DFT results

compound & symmetry & case & lab value & theory & remark & result \\
\hline
Sn5MgO6 & #25 & - & - & rVV10 & - & me* 0.42 m₀ \\
ordered Ga0.5Al0.5P (100) & #115 & 9.7 Å film & - & SevenNet-0 (machine-learned potential) & - & surface energy per unit area 0.77 J m-2 \\
Si4Ge3C & #215 & - & - & MACE-MPA-0 (machine-learned potential) & - & highest Gamma-point phonon wavenumber of the calculated cell 436.7 cm⁻¹; SiGe–SiC mixing energy (F-43m endmembers as reference) 259.0 meV atom⁻¹ \\
CuAu2 (0001) & #164 & 19.8 Å film & - & DFT-PBEsol & - & work function Φ 4.98 eV \\
rock-salt strontium selenide & - & Cl replacing Se (Cl_{Se}), 1 in 16 & - & DFT-r2SCAN & - & unit-cell parameter a 6.259 Å; ⟨dNN⟩ (dopant site, 6-fold coordination) 3.199 Å; volumetric strain based on volume per atom -0.934 % \\
HfTiS2Se2 & P3m1 & P substituting for S (next to 3 Hf), 1 in 8 & - & DFT-r2SCAN & doubtful: it includes the strain energy of another functional's geometry & substitution energy 2.61 eV \\
AgHf2 (100) & #139 & 8.0 Å film & - & DFT-PBE & - & surface energy per unit area 1.89 J m-2 \\
Co7Hf4Ge6 & #229 & Nb replacing Hf (Nb_{Hf}), 25% Nb & - & DFT-PBE & - & unit-cell parameter a 7.823 Å; ⟨dNN⟩ (dopant site, 12-fold coordination) 2.770 Å; volumetric strain based on volume per atom -1.124 % \\
In2Al5AsSb6 & Cm & - & - & PET-MAD-S 1.6 (machine-learned potential) & - & mean atomic volume 29.9 Å³/atom \\
D022 VNi3 & I4/mmm & - & - & DFT-r2SCAN & - & DOS near EF (about ±0.2 eV) 0.616 states/eV per atom; average Fermi velocity 2.906 10⁵ m/s \\
indium(III) arsenide (InAs) & #156 & neutral In vacancy (V_{In}), 36-atom cell, As-rich & - & DFT (LDA) & doubtful: it includes the strain energy of another functional's geometry & formation energy E_f 3.18 eV \\
PtZrSi (001) & #62 & 11.3 Å film & - & DFT-PBEsol & - & work function Φ 3.92 eV \\
CsCl-type TlI & Pm-3m & (110) surface, 11.9 Å film & TlI (Cmcm): electron affinity 3 eV (p-type) & DFT-PBEsol & - & electron affinity χ 3.87 eV \\
lanthanum lutetium oxide (LaLuO3) & #156 & - & LaLuO3 (Pnma): optical gap 5.6 eV (at an unstated temperature, on a single crystal) & PBE+D3 & - & calculated band gap Eg 4.14 eV \\
AlPt2Mg & #4 & - & - & DFT-PBEsol & - & DOS near EF (about ±0.2 eV) 0.409 states/eV per atom \\
YbSi & Cmcm & - & - & DFT-r2SCAN & - & DOS near EF (about ±0.4 eV) 0.340 states/eV per atom \\